Calculated properties

* Ge₅SiN₈ (R3̄m, #166): GGA-PBE hole effective mass (harmonic mean over directions) 0.781 m_0
* Zr₂TiN₃ (P2/m, #10): GGA-PBEsol ΔHf -2.15 eV atom⁻¹
* TiNbSe₄ (R3̄m, #166): GGA-PBEsol mean atomic volume 18.8 Å³/atom
* TaVO₅ (Pmn2₁, #31), +1.6% biaxial strain in the (010) plane: GGA-PBE mean atomic volume 13.5 Å³/atom [measured: unstrained TaVO5 (Pnma): volume 16.19 Å³/atom (diffraction)]
* Sr₇CaHf₈O₂₄ (Pm3̄m, #221): GGA-PBE (remark: doubtful) hole effective mass (harmonic mean over directions) 1.264 m_0
* Ga₃AlP₄ (Pmm2, #25), -3% uniaxial strain along [001]: GGA-PBE lattice constant a 3.932 Å, cell parameter along the b axis 7.861 Å, unit cell dimension c 5.336 Å, volumetric mass density 3.625 g/cm³, mean nearest-neighbor separation 2.373 Å, shortest Al–neighbor distance in the first coordination shell 2.370 Å
* aluminum trichloride (AlCl₃) (C2/m, #12), -2.25% biaxial strain in the (001) plane, other dimensions held: PBE+D3(BJ) calculated direct band gap 5.197 eV
* HfTiO4 (Cmmm): SevenNet-l3i5+D3(BJ) (machine-learned potential) ΔHf -3.29 eV atom⁻¹ [measured: HfTiO4 (orthorhombic alpha-PbO2 type, disordered, Pbcn): formation enthalpy -2034 kJ/mol (powder, 298 K, oxide-melt solution calorimetry with tabulated oxide enthalpies)]